Calculated properties

r2SCAN run on ZnWO4 in P2/c, +1% biaxial strain in the (010) plane finished: effective mass of electrons = 1.59 m_e
HSE06 run on Mn5 Sc4 W1 in P4/mmm, tetragonal, spin-paired calculation finished: density of states within about 0.4 eV of the Fermi energy = 0.792 states/eV per atom
rVV10 run on C4H10N2O4 in P212121, orthorhombic finished: calculated VBM–CBM gap = 4.65 eV [measured: optical gap 5.1 eV (single crystal, UV-vis absorbance and diffuse reflectance edge)]
MEAM (force field) run on Fe2CoNi5 in Pmmm (remark: without LO-TO splitting) finished: ω_max(Γ) = 305 cm⁻¹
rev-vdW-DF2 run on ZnGeSe in P3m1, on the lattice of HgGeSe finished: reflectance R at λ = 589 nm = 54.89 %, refractive index at a wavelength of 589 nm = 4.673, extinction coefficient at 589 nm = 3.042, refractive index at a wavelength of 193 nm = 0.503, extinction coefficient at 193 nm = 1.671
revTPSS run on Ag1 Cu5 P1 in P4/mmm, tetragonal finished: density of states within about 0.2 eV of the Fermi energy = 0.335 states/eV per atom
PBEsol+DMFT run on Co1 Ni3 Si4 Y2 in P-4m2, tetragonal, (100) in-plane biaxial strain of +1.5%, no out-of-plane cell relaxation finished: highest long-lived on-site d-electron moment in the paramagnetic (PM) phase = 0.360 μ_B, largest instantaneous d-shell magnetic moment = 1.437 μ_B, effective mass enhancement = 1.309
r2SCAN+SOC run on Mg1 Sn1 Zn1 in P63/mmc, hexagonal finished: atomic volume = 20.4 Å³/atom